crystal, symmetry, expt., theory, remark, result
SrP₂, P2₁/c, smallest direct gap = 1.5 eV (UV-vis spectroscopy), HSE06 hybrid DFT, -, theoretical smallest valence-to-conduction band separation at the same k-point 1.70 eV
cubic GaMo₄S₈, -, -, DFT (PBE), -, theoretical band gap Eg 0.0 eV
CaZnTl, P6̄m2, -, r2SCAN meta-GGA, -, density ρ 7.12 g/cm^3; energy relative to competing phases 21 meV per atom; cohesive energy (E_coh) 2.25 eV per atom; density of states at the Fermi energy 0.26 per eV per atom
NaCu₆O₈, Fm3̄m, -, r2SCAN meta-GGA, -, density ρ 4.81 g/cm^3; cohesive energy (E_coh) 3.90 eV per atom; density of states at the Fermi energy 0.213 per eV per atom
Y₂GeCl₂, R3̄m, -, r2SCAN+rVV10, -, density ρ 4.06 g/cm^3; cohesive energy (E_coh) 5.03 eV per atom
RbSrCuC4, R3m, -, r2SCAN meta-GGA, -, net magnetization 0.0 μB/atom
RbTaO₃, Cmcm, RbTaO3 (C2/m): volume = 16.53 Å³/atom (diffraction), r2SCAN meta-GGA, -, cell volume per atom 15 Å3/atom
SrCaFe2O6, Cm, -, r2SCAN meta-GGA, the magnetic order is undecided, net magnetization 0.0 μB/atom
SmMgSn, P4/nmm, -, r2SCAN meta-GGA, -, formation enthalpy -0.6 eV per atom
K₂FeS₂F, P3̄m1, -, r2SCAN meta-GGA, -, density ρ 2.97 g/cm^3; energy relative to competing phases 149 meV per atom; cohesive energy (E_coh) 3.71 eV per atom
K₂NaCoCl₆, I4/m, -, r2SCAN+rVV10, -, net magnetization 0.0 μB/atom
LaAuO₂(SeO₃), P1̄, -, r2SCAN+rVV10, -, density ρ 6.44 g/cm^3; cohesive energy (E_coh) 4.74 eV per atom